formula & space group & system & functional & result & expt. \\
\hline
TcO3 & Pm-3m & - & PBE & mass per unit volume 4.557 g/cm^3; lattice parameter along the a axis 3.760 Å & - \\
Al₆TeSe₂S₃ & Cm & - & PBE+D3(BJ) & mass per unit volume 3.144 g/cm^3; avg. NN distance rNN 2.404 Å; lattice parameter along the a axis 6.398 Å; lattice parameter b 11.08 Å; c-axis length 8.370 Å; angle β between the conventional lattice vectors a and c 104.5 degrees & - \\
CdCu₃O₄ & P3m1 & - & PBE & mass per unit volume 5.955 g/cm^3; avg. NN distance rNN 1.985 Å; lattice parameter along the a axis 3.266 Å; c-axis length 11.08 Å; average of the 4 shortest interatomic distances from the Cu site 1.981 Å & - \\
orthorhombic strontium hafnium oxide & Pnma & - & PBE & mass per unit volume 7.520 g/cm^3; avg. NN distance rNN 2.182 Å; lattice parameter along the a axis 5.829 Å; lattice parameter b 8.207 Å; c-axis length 5.799 Å; shortest distance between hafnium and a neighbouring atom 2.091 Å & density = 7.6 g/cm³ (orthorhombic perovskite), a = 4.069 Å (perovskite, pseudocubic cell, on the paper's own axes) \\
perovskite caesium cadmium fluoride & - & (001) biaxial strain, ε = -1% & PBEsol & mass per unit volume 5.742 g/cm^3; avg. NN distance rNN 2.397 Å; shortest center-to-vertex distance in the Cs coordination polyhedron 3.120 Å; longest Cs–X distance (X = first-shell neighbor) 3.148 Å; strain along the (001) plane normal 0.725 % & unstrained CsCdF3 (perovskite (cubic), Pm-3m): density = 5.639 g/cm³ (298 K, X-ray) \\
ScAg₂In & Fm-3m & - & PBEsol & mass per unit volume 8.377 g/cm^3; avg. NN distance rNN 2.891 Å; lattice parameter along the a axis 6.677 Å; average of the 8 shortest interatomic distances from the Sc site 2.891 Å & a = 6.72 Å \\
BiCl & C2/m & - & r2SCAN+D3(BJ) & mass per unit volume 6.462 g/cm^3; avg. NN distance rNN 2.831 Å; lattice parameter along the a axis 12.79 Å; lattice parameter b 4.167 Å; c-axis length 9.995 Å; angle β between the conventional lattice vectors a and c 109.4 degrees & - \\
2H-SiGe & - & - & PBEsol & mass per unit volume 3.939 g/cm^3; avg. NN distance rNN 2.394 Å; lattice parameter along the a axis 3.901 Å; c-axis length 6.443 Å; shortest distance between silicon and a neighbouring atom 2.394 Å & - \\
TaSTe & P-6m2 & - & PBE+D3(BJ) & mass per unit volume 8.760 g/cm^3; avg. NN distance rNN 2.640 Å; lattice parameter along the a axis 3.377 Å; c-axis length 13.07 Å; average of the 6 shortest interatomic distances from the Ta site 2.640 Å & - \\
Cd2Sn4S3Se3 & P2/m & - & PBEsol & mass per unit volume 5.997 g/cm^3; avg. NN distance rNN 2.831 Å; lattice parameter along the a axis 7.083 Å; lattice parameter b 4.090 Å; c-axis length 9.872 Å; angle β between the conventional lattice vectors a and c 90.06 degrees & - \\
silver aluminum ditelluride & R-3m & - & PBE & mass per unit volume 6.462 g/cm^3; avg. NN distance rNN 2.889 Å; lattice parameter along the a axis 4.090 Å; c-axis length 20.76 Å; average of the 6 shortest interatomic distances from the Ag site 3.010 Å & - \\
CaPbHfTiO6 & P-42c & - & PBE & mass per unit volume 7.381 g/cm^3; avg. NN distance rNN 2.114 Å; lattice parameter along the a axis 5.598 Å; c-axis length 8.179 Å & - \\